* monoclinic GeSnSSe (space group Cm): DFT (r2SCAN) (remark: doubtful: it relaxed to a cell whose proportions differ from the given one's by over 8%) volume per atom 25.6 A^3/atom
* cubic ZrPtNi4 (space group F-43m): hybrid DFT (HSE06) Hill-averaged Poisson ratio 0.304, aggregate compressional wave velocity V_P 5.499 km s⁻¹, aggregate shear-wave velocity V_S 2.918 km s⁻¹, θ_D from elastic constants 416.9 K
* γ-InSe (space group R3m), -1.5% uniaxial strain along [1-100]: B3LYP computed smallest direct gap 1.456 eV; vs observed: unstrained InSe (rhombohedral, R3m): smallest direct gap 1.35 eV
* rhombohedral PtTe (space group R-3m), under uniaxial strain of -2.4% in the [1-100] direction: r2SCAN+D3(BJ) (remark: without LO-TO splitting) highest Γ-point phonon frequency 181 1/cm; vs observed: PtTe (R-3m): highest zone-centre phonon 185.1 cm⁻¹ (film, Raman)
* tetragonal Pt5Au (space group P4/mmm), biaxially strained by -1.2% in the (001) plane: DFT (r2SCAN) density of states N(E) averaged over approximately E_F ± 0.2 eV 1.356 states/eV per atom, mean in-plane stress σ_∥ (positive = tensile) -2.534 GPa
* hexagonal Ta4Cu3 (space group P6/mmm): EAM (force field) elastic stiffness constant C44 5.01 GPa, Hill-averaged Poisson ratio 0.402, aggregate compressional wave velocity V_P 3.339 km s⁻¹, aggregate shear-wave velocity V_S 1.350 km s⁻¹, θ_D from elastic constants 183.1 K
* orthorhombic La2Co5NiCu4 (space group Cmmm): WC (remark: doubtful: it includes the strain energy of another functional's geometry) energy of mixing ΔE_mix (reference states: LaNi3Cu2 and LaCo3Cu2, both in space group P6/mmm) 20.49 meV/atom
* rhombohedral Co4P4Se3S (space group R3): optPBE-vdW formation energy from the elements -0.46 eV/atom
* CoSn2 (space group Fm-3m), -1% biaxial strain in the (001) plane: MACE-MPA-0 (machine-learned potential) minimum optical phonon frequency ω_min at the Γ point (imaginary modes negative) 144.8 1/cm
* trigonal AuSnSb (space group P3m1): DFT (r2SCAN) formation energy from the elements -0.04 eV/atom
* tetragonal Ca2AlBiO6 (space group I4/m), same cell size and shape as Sr2AlBiO6: r2SCANh computed energy band gap 2.31 eV
* tetragonal Hf2Ti2C3 (space group I4/mmm): DFT-PBEsol minimum optical phonon frequency ω_min at the Γ point (imaginary modes negative) 182.9 1/cm, e-ph resistivity at 300 K (I ∥ ab) 44.32 μΩ·cm, 300 K lattice-scattering resistivity along c 34.37 μΩ·cm, e-ph coupling constant 0.296, average distance an electron travels between collisions at 300 K 6.285 nm
* orthorhombic SrSn4Se5 (space group Immm): LDA (VWN) computed smallest direct gap 0.260 eV
* cubic MnCo (space group Pm-3m), biaxially strained by +2.4% in the (110) plane: hybrid DFT (HSE06) (remark: doubtful) E_strained − E_unstrained -8.732 meV/atom, mean in-plane stress σ_∥ (positive = tensile) 1.567 GPa
* Cd2SbAsS4Br2 (space group Cm): DFT (r2SCAN) average distance d_avg from As to the 5 nearest atoms 2.611 Å, average distance d_avg from Sb to the 5 nearest atoms 2.748 Å
* orthorhombic MgZn2SSe2 (space group Cmc2_1): BLYP electron band mass 0.15 mₑ
* tetragonal SrAuIn2Ge (space group I4mm), under uniaxial strain of -0.5% in the [110] direction: r2SCAN+SOC density of states N(E) averaged over approximately E_F ± 0.2 eV 0.234 states/eV per atom, E_strained − E_unstrained 0.171 meV/atom, uniaxial stress σ (positive in tension) -0.412 GPa
* orthorhombic TaNi3 (space group Fmmm): SCAN density of states N(E) averaged over approximately E_F ± 0.4 eV 0.425 states/eV per atom
* hexagonal BaAu2Al3 (space group P6/mmm): PET-OMAD-S (machine-learned potential) bulk modulus B_0 75 GPa
* BeAg2GeS4 (space group I-4): DFT (r2SCAN) computed energy band gap 1.96 eV
* monoclinic RbAgAlF6 (space group C2): DFT-PBEsol volume per atom 17.0 A^3/atom
* orthorhombic TaVIr2O8 (space group Immm), biaxially strained by +1% in the (001) plane: DFT-PBEsol density of states N(E) averaged over approximately E_F ± 0.4 eV 0.404 states/eV per atom, spin polarization near E_F 30.52 %, largest local spin magnetic moment μ_spin 0.903 μ_B, E_strained − E_unstrained 4.463 meV/atom, mean in-plane stress σ_∥ (positive = tensile) 6.475 GPa
* tetragonal CaGaP (space group P4/nmm): hybrid DFT (HSE06) density of states N(E) averaged over approximately E_F ± 0.2 eV 0.151 states/eV per atom
* rock-salt PbSe (space group Fm-3m), +1.5% shear strain between [110] and [001]: GFN1-xTB (tight binding) E_strained − E_unstrained 0.320 meV/atom, σ_shear 0.269 GPa